DFT results

Sn2Cd2As3P (C2, no. 5) / r2SCAN meta-GGA / density: 5.394 g/cm³ / mean distance to the nearest neighbour: 2.578 Å / lattice constant a: 13.35 Å / lattice constant b: 6.104 Å / lattice constant c: 6.074 Å / β of the conventional cell: 116.8 °
NbVO4 (F222, no. 22) / SevenNet-l3i5 (machine-learned potential) / volume: 12.9 Å³/atom
WMo2 (I4/mmm), (001) surface, 18.8 Å film / DFT (PBE) / density of states within about 0.2 eV of the Fermi level: 0.779 states/eV per atom
2H-GeC(10-10) slab, H-passivated thin film, t = 14.0 Å / PBE+D3(BJ) / ionization energy: 4.35 eV
HgSnN2 (R3m) / DFT (PBEsol) / density of states within about 0.2 eV of the Fermi level: 0.244 states/eV per atom / mean Fermi velocity: 1.956 10⁵ m/s
Sn2CuAuNi4 (R-3m, no. 166), neutral Cu_Au, supercell of 32 atoms / DFT (PBEsol) / density of states within about 0.4 eV of the Fermi level: 0.520 states/eV per atom
ScAl3N4 (Pmm2) / HSE06 hybrid DFT / calculated widest gap near the Fermi level: 3.909 eV / calculated gap between filled and empty levels: 3.909 eV
CuCoSi4(11-20) slab (R-3m, no. 166), slab thickness = 5.8 Å / DFT (PBEsol) (remark: doubtful) / density of states within about 0.2 eV of the Fermi level: 0.514 states/eV per atom
In2SeS(100) slab (Pmn21, no. 31), slab thickness = 6.0 Å / HSE06@PBE / ionization energy: 5.91 eV
NbW2HfO8 (P2/m, no. 10), neutral V_O (next to 2 Nb and 1 W), supercell of 24 atoms / WC / density of states within about 0.4 eV of the Fermi level: 0.357 states/eV per atom
PdNiSi2 (Pmn21), (010) surface, 16.1 Å film / DFT (PBEsol) / surface energy: 1.94 J/m2
NiCoSi4(101) slab (P4/mmm, no. 123), slab thickness = 9.2 Å / DFT (PBE) (remark: doubtful: it includes the strain energy of another functional's geometry) / surface energy: 1.24 J/m2
phenacite-type Ge3N4(0001) slab, slab thickness = 4.6 Å / DFT (PBE) / ionization energy: 6.02 eV
ZrS2(001) slab (P21/c, no. 14), slab thickness = 9.3 Å / HSE06@PBE / ionization energy: 5.87 eV; vs lab value: ZrS2 (P-3m1): ionisation energy = 6.9 eV (single crystal, (001) face, photoemission threshold)
PbSO3 (Pnma), (001) surface, 13.5 Å film / DFT-LDA / ionization energy: 6.27 eV
6H-CdI2 (P-3m1, no. 164) / r2SCAN+rVV10 (remark: doubtful: it includes the strain energy of another functional's geometry) / energy of formation: -0.96 eV/atom; vs lab value: CdI2 (phase not stated): formation enthalpy = -0.7 eV/atom (298 K)
MoTiC(11-20) slab (P3m1, no. 156), slab thickness = 7.5 Å / DFT (PBE) / surface energy: 2.98 J/m2
Ti8CN3 (Cmmm, no. 65) / PET-OMat-S (machine-learned potential) / energy of formation: -1.20 eV/atom
GaFeF5 (C2/m, no. 12) / SevenNet-0 (machine-learned potential) / volume: 13.3 Å³/atom
ZnTe(110) slab (F-43m, no. 216), slab thickness = 8.7 Å / DFT (PBE) / mean distance to the nearest neighbour: 2.625 Å / distance between the film's outermost nuclei: 6.970 Å / shortest distance between two atoms: 2.616 Å
Al4GaAs5(100) slab (I-4, no. 82), slab thickness = 18.0 Å / HSE06 hybrid DFT / calculated smallest direct gap: 1.238 eV
Al8Cu3Pt (C222, no. 21), neutral V_Cu (site 2 of 3), supercell of 36 atoms / DFT (PBEsol) / density of states within about 0.4 eV of the Fermi level: 0.376 states/eV per atom
AlNiCoFe (P4mm, no. 99) / EAM (force field) / lowest optical phonon at the zone centre (negative if imaginary): 182.3 cm⁻¹
chalcopyrite InAgSe2(110) slab, slab thickness = 10.9 Å / r2SCAN meta-GGA / calculated band gap: 1.33 eV; vs lab value: bulk InAgSe2 (I-42d): band gap = 1.18 eV
MoCr2Ti3N6 (P-6, no. 174) / DFT (PBEsol) / density: 6.135 g/cm³ / mean distance to the nearest neighbour: 1.973 Å / lattice constant a: 4.959 Å / lattice constant c: 5.434 Å / mean distance from Mo to its 6 nearest neighbours: 2.043 Å / mean distance from Cr to its 6 nearest neighbours: 2.047 Å
NiClI (R3m, no. 160), nanosheet, 3L / HSE06 hybrid DFT (remark: doubtful: the run may have ended in a false, metastable or unconverged electronic or spin state) / largest spin moment on one atom: 1.557 μB
CdAs2O6(11-20) slab (P-31m, no. 162), slab thickness = 9.8 Å / HSE06@PBE / calculated band gap: 3.14 eV
Ru5CuAl6 (Cmmm), neutral Ru vacancy (site 2 of 3), 24-atom cell, from the pure elements / SevenNet-l3i5 (machine-learned potential) / defect formation energy: 1.10 eV
ZnMgO2(010) slab (Cm, no. 8), slab thickness = 8.3 Å / DFT-LDA (remark: doubtful: it includes the strain energy of another functional's geometry) / surface energy: 1.39 J/m2
GaTi2 (P63/mmc, no. 194) / DFT (PBEsol) / lattice constant a: 4.480 Å / lattice constant c: 5.391 Å; vs lab value: a = 4.51, c = 5.5 Å (B8_2)
ScBiSb2Se3Te3 (Pm) / PBE+D3(BJ) / lattice constant a: 7.170 Å / lattice constant b: 4.099 Å / lattice constant c: 10.09 Å / density: 6.451 g/cm³ / mean distance to the nearest neighbour: 2.811 Å / β of the conventional cell: 104.0 °
InSc2YN4 (I-4m2, no. 119), Zn_In, -0.75% biaxial strain in the (001) plane, 1/5 doping / HSEsol / calculated widest gap near the Fermi level: 1.531 eV / calculated gap between filled and empty levels: 0.000 eV